DFT results

Q: What does r²SCAN give for Ra2MgSb2 (Ibam)?
A: The cell length a is 7.631 Å, the unit-cell edge length b is 14.74 Å and the length of lattice vector c is 7.216 Å.

Q: What does r²SCAN give for Ag4GaSn (C2/m)?
A: The cell length a is 7.159 Å, the unit-cell edge length b is 17.60 Å and the length of lattice vector c is 4.761 Å.

Task: estimate the r²SCAN+D3(BJ) result for a substitutional S impurity at the Se site (next to 2 Ti and 1 Zr) in ordered Zr0.5Ti0.5Se2 (P2/m) (1 in 16).
Answer: cell length a 6.077 Å, unit-cell edge length b 3.660 Å, length of lattice vector c 6.346 Å, mean distance between the dopant and its 3 nearest neighbours 2.475 Å and volume change per atom -0.651 %

Q: What does GGA-PBEsol give for PtSbSe (P213)?
A: The cell length a is 6.332 Å, the mass per unit volume is 10.35 g/cm³, the mean distance to the closest neighbouring atom is 2.624 Å and the shortest interatomic distance is 2.614 Å.
As measured, it has a = 6.33 Å.

Task: estimate the r²SCAN result for Al substituting for Hg in Cd2HgZnTe4 (R3m) (1 in 4).
Answer: cell length a 4.565 Å, length of lattice vector c 44.65 Å, mean distance between the dopant and its 4 nearest neighbours 2.664 Å and volume change per atom -0.038 %

Task: estimate the r²SCAN result for a substitutional Zn impurity at the Ge site (9-fold site) in LaNi6Ge4 (P-6m2) (1 in 12).
Answer: cell length a 6.791 Å, length of lattice vector c 3.851 Å, mean distance between the dopant and its 9 nearest neighbours 2.451 Å and volume change per atom -0.005 %

Task: estimate the r²SCAN result for Sn substituting for Ga in Sr3Ga3Ge2TaO14 (P321) (1 in 6).
Answer: cell length a 8.396 Å, length of lattice vector c 5.217 Å, mean distance between the dopant and its 4 nearest neighbours 2.057 Å and volume change per atom 1.993 %

Q: What does r²SCAN give for a substitutional S impurity at the O site (next to 4 Lu) in Lu2Ir2O7 (Fd-3m) (1 in 28)?
A: The cell length a is 10.18 Å, the mean distance between the dopant and its 4 nearest neighbours is 2.450 Å and the volume change per atom is 3.490 %.